Calculated properties

compound, space group, case, theory, remark, result, observed
tetragonal As2CsRu2, I4/mmm, "Ru(i)^0, 25-atom supercell, referenced to the pure elements", SevenNet-l3i5 (machine-learned potential), -, formation energy 2.11 eV, -
TiTaAl2, P4/mmm, "Zn substituting for Al, 1 in 16", r²SCAN, -, density of states within about 0.4 eV of the Fermi level 0.564 states/eV per atom, -
trigonal HfN6Nb3V2, P3m1, "Ti(Hf), substituted fraction x = 1/4", HSE06, -, substitution energy -0.59 eV, -
D1a MoNi4(1 0 1) slab, -, thickness t = 6.0 Å, HSE06, -, calculated band gap 0.00 eV, "bulk MoNi4 (I4/m): band gap = 0 eV (metallic, no gap)"
AgAl7, P4/mmm, "neutral Al interstitial, 32-atom cell, Al-rich", r2SCAN+D3(BJ)+SOC, doubtful, formation energy 2.66 eV, -
monoclinic InO4Sc2Tl, Cm, -, SevenNet-l3i5+D3(BJ) (machine-learned potential), -, energy of mixing from TlScO2 and InScO2 in the Ima2 structure -2.963 meV/atom, -
orthorhombic Bi2MgSr2, Cmc21, -, PET-MAD-S 1.6 (machine-learned potential), -, lowest optical phonon at the zone centre (negative if imaginary) 46.64 cm⁻¹, -
monoclinic Ag3Al8Cu2Ni, Pm, -, EAM (force field), doubtful: it relaxed to a cell whose proportions differ from the given one's by over 8%, bulk modulus 109 GPa, -
orthorhombic CaCuP2, Cmcm, -, r²SCAN, -, lattice constant a 4.131 Å; lattice constant b 15.55 Å; lattice constant c 4.321 Å; density 3.963 g/cm³; mean distance to the nearest neighbour 2.479 Å; shortest distance between two atoms 2.311 Å, -
Sn4SbP2, R-3m, "Bi substituting for Sn (6-fold site), 1 in 16", rev-vdW-DF2, doubtful: it includes the strain energy of another functional's geometry, substitution energy 0.05 eV, -
MoIr3, P63/mmc, "Si substituting for Ir, 1 in 18", r2SCAN+rVV10, -, substitution energy 0.56 eV, -
Cu3AsSe4, I-42m, "Ag substituting for As, 1 in 4", r²SCAN, -, substitution energy 0.51 eV, -